With PET-OMat-S (machine-learned potential), we obtain for rhombohedral GeSi3C (#166) a formation energy per atom of 0.37 eV/atom.

Calculations on tetragonal Al2Ni2PtRu (#99) with r2SCAN+rVV10 yield an average DOS within approximately ±0.4 eV of the Fermi level of 0.827 states/eV per atom.

With MACE-MPA-0 (machine-learned potential), we obtain for orthorhombic PdNi5Si3 (#38) a cell volume per atom of 11.6 Å3/atom.

Calculations on monoclinic CoRh (#12) with MACE-MPA-0 (machine-learned potential) yield a Hill-averaged shear modulus G_H of 111.5 GPa, a polycrystalline Young's modulus (Hill) of 286.0 GPa, a polycrystalline Poisson's ratio ν (Hill average) of 0.283, a longitudinal sound velocity v_l (polycrystalline) of 5.941 km/s, a transverse sound velocity v_t of the polycrystalline aggregate of 3.268 km/s and a Debye temperature from elastic constants of 462.7 K.

With DFT-r2SCAN, we obtain for a (1 0 0) slab of orthorhombic Rh2O3 (#60) (7.2 Å film) an E_vac − E_VBM of 4.82 eV.

Calculations on a (10-10) slab of trigonal Ga3Rh2Ru (#164) (3.7 Å film) with DFT-r2SCAN yield a mean distance to the closest neighbouring atom of 2.508 Å, a z_max − z_min of the slab's atomic positions of 2.591 Å and a smallest interatomic separation of 2.476 Å.

Calculations on orthorhombic UNa2O4 (#55) with PBEsol+U+D3(BJ) yield a cell volume per atom of 13.3 Å3/atom. Experiment gives UNa2O4 (Pccn) a volume of 14.49 Å³/atom (diffraction).

Calculations on a (10-10) slab of trigonal Cu2RhMg3 (#164) (15.2 Å film) with PET-OMAD-S (machine-learned potential) yield a γ_surf of 1.25 J/m2.

With DFT-r2SCAN, we obtain for the neutral point defect Al_Ru in tetragonal Al3Ru4Mo (#123) (32-atom cell) (remark: doubtful: the average over energy may be far from the value at the Fermi level itself, and can even change the other way) an average DOS within approximately ±0.4 eV of the Fermi level of 0.308 states/eV per atom.

With DFT-r2SCAN, we obtain for the point defect Pd_Si in tetragonal YSi2 (1 in 20) an average DOS within approximately ±0.4 eV of the Fermi level of 0.396 states/eV per atom.

With DFT-PBEsol, we obtain for the neutral point defect Va_Ag in tetragonal AgCoTi4 (#123) (24-atom cell) an average DOS within approximately ±0.4 eV of the Fermi level of 0.807 states/eV per atom, a degree of spin polarisation around E_F of 0.69 %, a total spin magnetic moment of the cell of 1.615 μ_B and a maximum spin magnetic moment on a single atom of 0.487 μ_B.

Calculations on orthorhombic Ga2Zn2Y (#69) with SOGGA11 yield a cell volume per atom of 19.5 Å3/atom.

Calculations on Bi substituting for Ti in C54 TiSi2 (Fddd) (1 in 12) with DFT-HSE06 yield an average DOS within approximately ±0.4 eV of the Fermi level of 0.295 states/eV per atom.

Calculations on the (11-20) surface of Ti2CuAl4 (R3m) (7.0 Å film) with HSE12 yield a workfunction of 3.82 eV.

Calculations on the (111) surface of L12 Pt3Sn (Pm-3m) (6.9 Å film) with DFT-HSE06 yield a workfunction of 5.12 eV.

Calculations on monoclinic La8As3PSe4 (#5) with optPBE-vdW yield an average DOS within approximately ±0.4 eV of the Fermi level of 0.460 states/eV per atom.

With PET-OMat-S (machine-learned potential), we obtain for Co3IrAl3Ga (Pmmm) a cell volume per atom of 12.3 Å3/atom.

With DFT-r2SCAN, we obtain for a (11-20) slab of trigonal In2V3HfC2 (#156) (7.6 Å film) an average DOS within approximately ±0.2 eV of the Fermi level of 0.598 states/eV per atom.

Calculations on a (0 0 1) slab of cubic FeYF6 (#225) (12.3 Å film) with DFT (LDA) yield a maximum spin magnetic moment on a single atom of 3.768 μ_B.

With DFT-HSE06, we obtain for the neutral point defect Si_i in orthorhombic Si11C (#25) (48-atom cell) a calculated widest gap in the density of states around E_F of 0.577 eV and a calculated HOMO-LUMO gap of 0.577 eV.

With DFT-PBEsol, we obtain for rhombohedral YSiO (#166) a cell volume per atom of 16.8 Å3/atom.

Calculations on orthorhombic Al3B2N4P (#44) with DFT-HSE06 yield a calculated bandgap of 0.00 eV.

Calculations on the point defect Se_Te (site 1 of 4) in trigonal MoTiTe4 (#164) (1 in 24) with DFT-HSE06 yield an average DOS within approximately ±0.4 eV of the Fermi level of 0.134 states/eV per atom.

With HSE03, we obtain for orthorhombic MnBaN3 (#63) a calculated bandgap of 0.00 eV.

Calculations on a (1 0 1) slab of tetragonal Pd2CoTi3 (#123) (10.8 Å film) with DFT-PBEsol yield a magnetic moment per atom of 0.00 Bohr magnetons per atom.

Calculations on a (0 0 1) slab of monoclinic AuPtHf2 (#11) (12.6 Å film) with DFT-HSE06 yield a workfunction of 2.98 eV.

Calculations on a neutral B vacancy (6-fold site) in IrB3 (P63/mmc) (32-atom cell, Ir-rich) with optB88-vdW (remark: doubtful: it includes the strain energy of another functional's geometry) yield a formation enthalpy of 0.35 eV.

With MACE-MPA-0 (machine-learned potential), we obtain for Sc3CoCu2 (Cmmm) a formation energy per atom of -0.31 eV/atom.

Calculations on a (1 0 0) slab of tetragonal Al2Ta3 (#127) (13.8 Å film) with DFT-r2SCAN yield a workfunction of 4.33 eV.

Calculations on Ca2Pt4Ga3Al (P-4m2) with HSEsol yield an average DOS within approximately ±0.4 eV of the Fermi level of 0.342 states/eV per atom.

Calculations on the neutral point defect Sn_Ag in orthorhombic Sn5Ag (#69) (24-atom cell) with rev-vdW-DF2 yield an average DOS within approximately ±0.4 eV of the Fermi level of 0.464 states/eV per atom.

Calculations on the point defect Ni_Ti in NiAs-type TiSe (1 in 18) with DFT-HSE06 yield an average DOS within approximately ±0.4 eV of the Fermi level of 0.464 states/eV per atom.